Calculations on Cu2O (space group R-3m) (-1.2% uniaxial strain along [1-100]) with PET-OMAD-S (machine-learned potential) yield an average volume per atom of 21.3 Å³ per atom. When unstrained Cu2O (Pn-3m) is measured, the volume is 12.97 Å³/atom (diffraction).
Calculations on CuFePt2F12 (space group P-1) (uniaxial [100] strain of -0.75%) with DFT-PBEsol yield an average volume per atom of 12.7 Å³ per atom.
With DFT-PBE, we obtain for Y2ScInN4 (space group R3m) (biaxial ε_∥ = -3%, (0001) plane) an average volume per atom of 12.9 Å³ per atom.
With DFT (LDA), we obtain for ScVSi2 (space group Pmn21) a unit cell dimension a of 3.568 Å, a cell parameter along the b axis of 6.628 Å, a lattice constant c of 4.976 Å, a ρ of 4.292 g/cm³ and an avg. NN distance r_NN of 2.454 Å.
Calculations on PbCdS2 (space group P3m1) with DFT (r2SCAN) yield a m_e* of 0.42 m₀.
Calculations on CoNiSe2 (space group P-3m1) with DFT-PBEsol yield a calculated band gap E_g of 0.00 eV.
Calculations on Ge2Sc2Te5 (space group Cm) with DFT (LDA) yield a calculated min. direct gap of 0.881 eV.
With HSEsol, we obtain for a 2D sheet of MoSSe (remark: doubtful) a conduction band minimum below the vacuum level of 3.51 eV.